Simulation summary

Compound & Space group & lab value & Functional & Volume [Å³ per atom] \\
\hline
Ag$_{3}$KO$_{4}$ & #223 & - & r2SCAN & 13.4 \\
CuSb$_{3}$Zr$_{2}$ & #115 & volume = 22.51 Å³/atom (diffraction) & r2SCAN & 22.2 \\